Computed values

Within r2SCAN, the (100) surface of Ba2Sc2Sb2P (I4/mmm) (4.9 Å film) is found to have a mean distance to the nearest neighbour of 2.871 Å, a distance between the film's outermost nuclei of 4.139 Å and a shortest distance between two atoms of 2.569 Å.
Within PBEsol+DMFT, Ag3CuCo2Sn2 intermetallic (R-3m) is found to have a largest lasting moment of a d shell in the paramagnet of 0.402 μB and a largest instantaneous moment of a d shell of 1.388 μB.
Within HSE06, the (10-10) surface of MgZn2O3 (P-3m1) (10.4 Å film) is found to have a calculated band gap of 1.35 eV. Experiment gives MgZn2O3 (alloy, P63mc) a band gap of 3.99 eV (film, optical transmission).
Within rVV10, the (11-20) AsC2Hf4Se surface (P-6m2) (slab thickness = 8.5 Å) (remark: doubtful: it includes the strain energy of another functional's geometry) is found to have a surface energy of 2.21 J/m2.
Within PBEsol, a (110)-oriented surface of WRh4Pt4 intermetallic (I4/mmm) (slab thickness = 11.5 Å) is found to have a work function of 5.21 eV.
Within HSE06, a boron atom occupying a nitrogen lattice site (B_N) in Zr3AlN (zirconium aluminum nitride) (Cmcm) (sublattice concentration 1/6) is found to have a density of states within about 0.4 eV of the Fermi level of 0.438 states/eV per atom.
Within LAK, a neutral Al vacancy (site 6 of 6) in Al3NP2 (P3m1) (48-atom cell) (remark: doubtful: the moment doesn't fit the electron count, so bands are partly filled on this k-mesh) is found to have a net spin moment of the cell of 2.006 μB and a largest spin moment on one atom of 0.449 μB.
Within r2SCAN, a 2D slab of HgINO3 (Pnma) (2L) is found to have an ionization energy of 6.89 eV.
Within PBEsol, a (101) slab of Pt4Au intermetallic (t_film ≈ 10 Å, surface ∥ parent {531}_cubic) is found to have a density of states within about 0.2 eV of the Fermi level of 1.595 states/eV per atom.
A neutral Zn vacancy in CaZnSi (P63/mmc) (24-atom cell) was studied in r2SCAN, where its mean outward shift of the defect site's first shell of neighbours equals 0.022 Å and its largest shift of a host atom equals 0.062 Å.
A gold atom occupying a palladium lattice site (Au_Pd) in Cs2PdSb2 (cesium palladium antimonide) (C2/c) (sublattice concentration 1/6) was studied in TM (remark: doubtful: the moment doesn't fit the electron count, so bands are partly filled on this k-mesh), where its net spin moment of the cell equals 0.749 μB and its largest spin moment on one atom equals 0.041 μB.
Within PBEsol, the (001) surface of Hf2Sn (I4/mmm) (14.4 Å film) is found to have a surface energy of 2.74 J/m2.